Computed values

At the PET-OMat-S (machine-learned potential) level, ScRuFe<sub>2</sub>O<sub>6</sub> (space group R3, rhombohedral) shows a Voigt–Reuss–Hill shear modulus of 63.94 GPa, a Young's modulus E in the Hill approximation of 172.2 GPa, a C11 of 280.1 GPa, a C12 of 156.4 GPa, a C13 of 148.1 GPa and a C33 of 230.8 GPa.

According to LDA, Ga<sub>3</sub>SbAs<sub>2</sub> (space group P3m1, trigonal) has a Voigt–Reuss–Hill shear modulus of 37.78 GPa, a Young's modulus E in the Hill approximation of 95.19 GPa, a C11 of 120.0 GPa, a C12 of 43.00 GPa, a C13 of 33.16 GPa and a C33 of 136.0 GPa.

At the PBEsol level, InGaAlN<sub>3</sub> (space group P3m1, trigonal) shows a Voigt–Reuss–Hill shear modulus of 82.20 GPa, a Young's modulus E in the Hill approximation of 212.1 GPa, a C11 of 295.8 GPa, a C12 of 104.7 GPa and a C13 of 88.90 GPa.

At the PET-MAD-S 1.6 (machine-learned potential) level, YSc<sub>2</sub>In<sub>3</sub>N<sub>6</sub> (space group P3m1, trigonal) shows a Voigt–Reuss–Hill shear modulus of 110.0 GPa, a Young's modulus E in the Hill approximation of 274.4 GPa, a C11 of 353.8 GPa, a C12 of 104.6 GPa, a C13 of 88.26 GPa and a C33 of 358.1 GPa.

According to PET-OMat-S (machine-learned potential), AuCuV<sub>2</sub>Se<sub>4</sub> (space group P-6m2, hexagonal) has a Voigt–Reuss–Hill shear modulus of 25.31 GPa, a Young's modulus E in the Hill approximation of 67.41 GPa, a C11 of 82.79 GPa, a C12 of 20.24 GPa, a C13 of 63.76 GPa and a C33 of 283.5 GPa.

According to PBE, In<sub>3</sub>P<sub>2</sub>As (space group P3m1, trigonal) (remark: doubtful) has a Voigt–Reuss–Hill shear modulus of 26.66 GPa, a Young's modulus E in the Hill approximation of 68.36 GPa, a C11 of 93.39 GPa, a C12 of 39.10 GPa, a C13 of 26.35 GPa and a C33 of 100.0 GPa.

According to SevenNet-l3i5 (machine-learned potential), CeNO<sub>4</sub> (space group I4<sub>1</sub>/amd, tetragonal) has a Voigt–Reuss–Hill shear modulus of 27.68 GPa, a Young's modulus E in the Hill approximation of 76.14 GPa, a C11 of 192.3 GPa, a C12 of 6.25 GPa, a C13 of 75.68 GPa and a C33 of 260.0 GPa.

At the PBE level, In3PAsSb (space group P3m1) (remark: doubtful) shows a Voigt–Reuss–Hill shear modulus of 20.86 GPa, a Young's modulus E in the Hill approximation of 54.39 GPa, a C11 of 75.18 GPa, a C12 of 36.41 GPa, a C13 of 25.39 GPa and a C33 of 90.75 GPa.

At the PBE level, wurtzite CuI shows a Voigt–Reuss–Hill shear modulus of 14.94 GPa, a Young's modulus E in the Hill approximation of 39.76 GPa, a C11 of 60.19 GPa, a C12 of 31.37 GPa and a C13 of 24.04 GPa.

Experiment gives AlSb (F-43m) a shear modulus of 32.5 GPa (isotropic average), a Young's modulus of 83 GPa (polycrystal, 298 K), a C11 of 89.39 GPa (sphalerite, 300 K, ultrasonic wave propagation), a C12 of 43.4 GPa (single crystal, 300 K) and a C44 of 41.55 GPa (sphalerite, 300 K, ultrasonic wave propagation). At the optB86b-vdW level, B3 AlSb shows a Voigt–Reuss–Hill shear modulus of 28.38 GPa, a Young's modulus E in the Hill approximation of 72.00 GPa, a C11 of 77.96 GPa, a C12 of 38.73 GPa and a C44 of 36.36 GPa.

At the PBE level, ordered LiTa<sub>0.5</sub>Nb<sub>0.5</sub>O<sub>3</sub> (space group P4/m, tetragonal) shows a Voigt–Reuss–Hill shear modulus of 99.21 GPa, a Young's modulus E in the Hill approximation of 243.0 GPa, a C11 of 237.9 GPa, a C12 of 104.6 GPa and a C13 of 49.96 GPa.

At the MACE-MPA-0 (machine-learned potential) level, LaMnGa2 (space group P4/mmm) shows a Voigt–Reuss–Hill shear modulus of 23.96 GPa, a Young's modulus E in the Hill approximation of 64.57 GPa, a C11 of 76.37 GPa, a C12 of 62.45 GPa, a C13 of 60.19 GPa and a C33 of 135.2 GPa.

When CaTiO3 (perovskite, Pnma) is measured, the shear modulus is 104 GPa (isotropic aggregate value). At the PBEsol level, CaTiO<sub>3</sub> (space group Pm-3m, cubic) (using the SrTiO<sub>3</sub> cell parameters) shows a Voigt–Reuss–Hill shear modulus of 99.75 GPa, a Young's modulus E in the Hill approximation of 247.4 GPa, a C11 of 306.0 GPa, a C12 of 85.26 GPa and a C44 of 93.25 GPa.

At the PET-MAD-S 1.6 (machine-learned potential) level, Cd6S2Se3Te (space group P3m1) shows a Voigt–Reuss–Hill shear modulus of 15.49 GPa, a Young's modulus E in the Hill approximation of 42.07 GPa, a C11 of 71.55 GPa, a C12 of 40.00 GPa, a C13 of 35.67 GPa and a C33 of 78.25 GPa.

In experiments on YZn (Pm-3m), the C11 is 94 GPa, the C12 is 46.5 GPa (single crystal, single-crystal measurement) and the C44 is 47.3 GPa (single crystal, single-crystal measurement). According to PET-OMat-S (machine-learned potential), B2 YZn has a Voigt–Reuss–Hill shear modulus of 32.73 GPa, a Young's modulus E in the Hill approximation of 81.97 GPa, a C11 of 88.37 GPa, a C12 of 38.56 GPa, a C44 of 39.30 GPa and a Poisson's ratio (Hill) of 0.252.

At the LDA level, CdZnTe2 (space group R3m) shows a Voigt–Reuss–Hill shear modulus of 19.20 GPa, a Young's modulus E in the Hill approximation of 51.02 GPa, a C11 of 77.96 GPa, a C12 of 35.36 GPa and a C13 of 32.99 GPa.

At the PET-OMAD-S (machine-learned potential) level, TiSiC<sub>2</sub> (space group P6<sub>3</sub>mc, hexagonal) shows a Voigt–Reuss–Hill shear modulus of 78.53 GPa, a Young's modulus E in the Hill approximation of 205.6 GPa, a C11 of 318.6 GPa, a C12 of 114.1 GPa, a C13 of 103.3 GPa and a C33 of 336.8 GPa.

According to GFN1-xTB (tight binding), SnSi<sub>2</sub>Ge<sub>3</sub> (space group Cm, monoclinic) (chemically ordered, Cm) has a Voigt–Reuss–Hill shear modulus of 32.63 GPa, a Young's modulus E in the Hill approximation of 85.01 GPa, a highest zone-center phonon frequency of the computed cell of 350.3 cm-1 and a total-energy difference E − E(ordered Imm2) of 10.13 meV per atom.

According to MACE-MPA-0 (machine-learned potential), YAl<sub>4</sub>N<sub>5</sub> (space group C2/m, monoclinic) has a Voigt–Reuss–Hill shear modulus of 101.0 GPa, a Young's modulus E in the Hill approximation of 249.6 GPa, a Poisson's ratio (Hill) of 0.236, a longitudinal wave velocity of the polycrystalline aggregate of 8.232 km s⁻¹, a polycrystalline shear wave velocity of 4.837 km s⁻¹ and a θ<sub>D</sub> from the mean sound velocity of 734.4 K.

Experimentally, HfTaC2 (alloy, Fm-3m) has a Young's modulus of 559.3 GPa. At the MACE-MPA-0 (machine-learned potential) level, HfTaC<sub>2</sub> (space group P2/m, monoclinic) shows a Voigt–Reuss–Hill shear modulus of 231.3 GPa, a Young's modulus E in the Hill approximation of 564.0 GPa, a Poisson's ratio (Hill) of 0.219, a longitudinal wave velocity of the polycrystalline aggregate of 6.891 km s⁻¹, a polycrystalline shear wave velocity of 4.133 km s⁻¹ and a θ<sub>D</sub> from the mean sound velocity of 598.7 K.

At the PET-MAD-S 1.6 (machine-learned potential) level, Ag3NbS4 (space group P-43m) shows a Voigt–Reuss–Hill shear modulus of 14.49 GPa, a Young's modulus E in the Hill approximation of 35.55 GPa, a C11 of 52.03 GPa, a C12 of 6.57 GPa, a C44 of 10.63 GPa and a Poisson's ratio (Hill) of 0.227.

At the SevenNet-l3i5 (machine-learned potential) level, CuTlF<sub>4</sub> (space group R-3m, rhombohedral) shows a Voigt–Reuss–Hill shear modulus of 11.79 GPa, a Young's modulus E in the Hill approximation of 33.35 GPa, a C11 of 72.70 GPa, a C12 of 51.06 GPa, a C13 of 58.87 GPa and a C33 of 125.6 GPa.

According to PBE, ordered CuIn<sub>0.5</sub>Ga<sub>0.5</sub>O<sub>2</sub> (space group P-3m1, trigonal) has a Voigt–Reuss–Hill shear modulus of 41.69 GPa, a Young's modulus E in the Hill approximation of 113.0 GPa, a C11 of 171.6 GPa, a C12 of 78.22 GPa and a C13 of 95.01 GPa.

According to PBEsol, matlockite-type CaFCl has a Voigt–Reuss–Hill shear modulus of 29.84 GPa, a Young's modulus E in the Hill approximation of 76.76 GPa, a C11 of 107.1 GPa, a C12 of 36.47 GPa and a C13 of 46.64 GPa.

At the PET-OMat-S (machine-learned potential) level, Li2Co3TaO8 (space group R-3m) shows a Voigt–Reuss–Hill shear modulus of 62.74 GPa, a Young's modulus E in the Hill approximation of 162.1 GPa, a C11 of 217.1 GPa, a C12 of 92.20 GPa, a C13 of 76.26 GPa and a C33 of 243.2 GPa.

At the PBE level, ordered ZnSe<sub>0.5</sub>Te<sub>0.5</sub> (space group P-4m2, tetragonal) shows a Voigt–Reuss–Hill shear modulus of 24.45 GPa, a Young's modulus E in the Hill approximation of 63.26 GPa, a C11 of 90.34 GPa, a C12 of 23.38 GPa and a C13 of 40.38 GPa.

Experimentally, GaAs (F-43m) has a shear modulus of 46.6 GPa, a Young's modulus of 117 GPa, a C11 of 122.1 GPa (zincblende), a C12 of 53.4 GPa (zincblende) and a C44 of 59.9 GPa (zincblende, 300 K). According to LDA, zinc blende GaAs (space group F-43m, cubic) has a Voigt–Reuss–Hill shear modulus of 44.91 GPa, a Young's modulus E in the Hill approximation of 112.2 GPa, a C11 of 116.4 GPa, a C12 of 53.73 GPa and a C44 of 57.16 GPa.

According to PBEsol, zinc blende SnC (space group F-43m, cubic) has a Voigt–Reuss–Hill shear modulus of 88.24 GPa, a Young's modulus E in the Hill approximation of 217.4 GPa, a C11 of 210.3 GPa, a C12 of 97.38 GPa and a C44 of 119.1 GPa.

At the MACE-MPA-0 (machine-learned potential) level, MgBi<sub>2</sub>HfO<sub>6</sub> (space group R3, rhombohedral) shows a Voigt–Reuss–Hill shear modulus of 42.84 GPa, a Young's modulus E in the Hill approximation of 111.8 GPa, a C11 of 185.2 GPa, a C12 of 95.22 GPa, a C13 of 42.77 GPa and a C33 of 148.5 GPa.

According to MACE-MPA-0 (machine-learned potential), Al4PAs3 (space group Pc) has a Voigt–Reuss–Hill shear modulus of 37.35 GPa, a Young's modulus E in the Hill approximation of 98.12 GPa, a Poisson's ratio (Hill) of 0.314, a hardness (Vickers, empirical estimate) of 5.640 GPa, a longitudinal wave velocity of the polycrystalline aggregate of 6.426 km s⁻¹ and a polycrystalline shear wave velocity of 3.349 km s⁻¹.

In the lab, Si (Fd-3m) shows a shear modulus of 66.2 GPa and a Young's modulus of 179 GPa. At the PBEsol level, hexagonal diamond Si (space group P63/mmc) shows a Voigt–Reuss–Hill shear modulus of 60.68 GPa, a Young's modulus E in the Hill approximation of 149.8 GPa, a C11 of 185.6 GPa, a C12 of 53.94 GPa and a C13 of 38.51 GPa.

At the LDA level, BiSbSe<sub>2</sub>Te (space group R3m, rhombohedral) shows a Voigt–Reuss–Hill shear modulus of 28.65 GPa, a Young's modulus E in the Hill approximation of 71.48 GPa, a C11 of 93.25 GPa, a C12 of 27.86 GPa and a C13 of 32.04 GPa.